Calculations on chalcopyrite AGS with r2SCANh (remark: without LO-TO splitting) yield a highest optical phonon frequency at Γ of 366 1/cm. Measurements on AgGaS2 (I-42d) find a highest zone-centre phonon of 368 cm⁻¹ (a transverse E mode).

With r2SCAN, we obtain for SbP2O7 (P21/c, No. 14) (remark: without LO-TO splitting) a highest optical phonon frequency at Γ of 1276 1/cm.

With r2SCAN, we obtain for takedaite (tricalcium diborate) (remark: without LO-TO splitting) a highest optical phonon frequency at Γ of 1275 1/cm.

With HSE06, we obtain for SnHf3O8 (P2, No. 3) (remark: without LO-TO splitting) a highest optical phonon frequency at Γ of 778 1/cm.

Calculations on Mn2HgCuO6 (C2/m, No. 12) with r2SCAN+U (remark: without LO-TO splitting) yield a highest optical phonon frequency at Γ of 634 1/cm.

Calculations on Nb2RbPSe10 (Pc, No. 7) with HSEsol (remark: without LO-TO splitting) yield a highest optical phonon frequency at Γ of 493 1/cm.

Calculations on CuPt-ordered InGaP2 (R3m) with HSE06 (remark: without LO-TO splitting) yield a highest optical phonon frequency at Γ of 361 1/cm. In experiments on InGaP2 (alloy, F-43m), the highest zone-centre phonon is 372 cm⁻¹ (infrared transmission).

Calculations on behierite (tantalum borate) with r2SCAN+rVV10 (remark: without LO-TO splitting) yield a highest optical phonon frequency at Γ of 1011 1/cm.

Calculations on Cd2K2Si2O7 (P-31m, No. 162) with PBE0 (remark: without LO-TO splitting) yield a highest optical phonon frequency at Γ of 990 1/cm.

With r2SCAN, we obtain for holmium orthovanadate (I41/a, No. 88) (remark: without LO-TO splitting) a highest optical phonon frequency at Γ of 849 1/cm. Experiment gives HoVO4 (I41/amd) a highest zone-centre phonon of 891 cm⁻¹ (Raman).

Calculations on defect chalcopyrite zinc indium telluride with r2SCAN (remark: without LO-TO splitting) yield a highest optical phonon frequency at Γ of 177 1/cm. Experimentally, it has a highest zone-centre phonon of 171 cm⁻¹ (far-infrared reflectivity).

Calculations on Mg3WN4 (Pmn21) with r2SCAN (remark: without LO-TO splitting) yield a highest optical phonon frequency at Γ of 917 1/cm.

Calculations on ordered Sr0.25Ca0.75O (Pm-3m, No. 221) with r2SCAN0 (remark: without LO-TO splitting) yield a highest optical phonon frequency at Γ of 417 1/cm.

Calculations on SnHgAg2S4 (Pmn21, No. 31) with r2SCAN+rVV10 (remark: without LO-TO splitting) yield a highest optical phonon frequency at Γ of 349 1/cm.

Calculations on TiGe2O6 (P42/mnm) with r2SCANh (remark: without LO-TO splitting) yield a highest optical phonon frequency at Γ of 857 1/cm.

With r2SCAN, we obtain for Sr-åkermanite (strontium magnesium disilicate) (remark: without LO-TO splitting) a highest optical phonon frequency at Γ of 1007 1/cm. As measured, it has a highest zone-centre phonon of 1006 cm⁻¹ (powder, FT-IR absorption in KBr discs).